Simulation summary

trigonal AgAuCl6 in P312 / rMS-RPBEl / volume 26.2 Å³/atom
orthorhombic Al3Co3MoNb in Pmm2 / GGA-PBEsol / volume 13.2 Å³/atom
trigonal H6LiMnTl2 in P-3m1 / PET-OMat-S (machine-learned potential) (remark: doubtful: it relaxed to a cell whose proportions differ from the given one's by over 8%) / volume 13.7 Å³/atom
In4GaP3As2 in Imm2, +2% biaxial strain in the (001) plane / HSE / volume 26.0 Å³/atom
cubic lanthanum gallate / rev-vdW-DF2 / volume 11.8 Å³/atom [experimental value: LaGaO3 (Pnma): volume 11.78 Å³/atom (diffraction)]
tetragonal strontium stannate in I4/mcm, (001) in-plane biaxial strain of -1.5% / r²SCAN / volume 13.1 Å³/atom [experimental value: unstrained SrSnO3 (Pnma): volume 13.07 Å³/atom (diffraction)]
rhombohedral ordered Cd0.875Mg0.125Se0.125Te0.875 in R3m / SevenNet-0 (machine-learned potential) / volume 35.3 Å³/atom
triclinic C11H15AgCl2N2O2 in P1 / MACE-MPA-0+D3(BJ) (machine-learned potential) / volume 10.6 Å³/atom
tetragonal CsI4MgRb in I4mm / vdW-DF2 / volume 47.0 Å³/atom
trigonal ordered Hf0.25Zr0.75Se1.5Te0.5 in P3m1, 4.5 GPa / r2SCAN+rVV10 / volume 24.3 Å³/atom
tetragonal Al2LaPt2 in P4/nmm / GGA-PBEsol / volume 19.1 Å³/atom
tetragonal HgPb4Se2Te3 in I4mm / r2SCAN+rVV10 / volume 31.0 Å³/atom
trigonal GaIn3N3Sb in P3m1, uniaxial strain ε = +0.5% along [0001] / r2SCAN+rVV10 / volume 18.5 Å³/atom
In4AlP4Sb in Imm2 / MACE-MPA-0 (machine-learned potential) / volume 26.9 Å³/atom
monoclinic As2C2O6S2 in C2/c, 6 GPa / rVV10 / volume 13.2 Å³/atom
C3I3N3 in R-3c, at 3 GPa / r2SCAN+D3(BJ) / volume 18.9 Å³/atom
Lu2ScNbO7 in Cm / r²SCAN / volume 15.3 Å³/atom
tetragonal Al7PSb6 in I-4m2 / HSE / volume 27.9 Å³/atom
Cu5Al2 in I4/mmm, at 2.5 GPa / r²SCAN / volume 12.0 Å³/atom
tetragonal AgSc4Zr in P4/mmm, (001) in-plane biaxial strain of +0.8% / GGA-PBEsol / volume 22.2 Å³/atom
tetragonal AgPt4Sb3Sr2 in P-4m2, uniaxial strain ε = -3% along [001] / r²SCAN / volume 22.7 Å³/atom
orthorhombic Co3Fe8Ni3Pt2 in Amm2, (100) in-plane biaxial strain of +0.8% / GGA-PBEsol / volume 11.6 Å³/atom
hexagonal Ba5Ga5Ge in P-6m2 / r²SCAN / volume 30.2 Å³/atom
monoclinic Cu2Se3Si in P2_1/c / GGA-PBEsol / volume 20.1 Å³/atom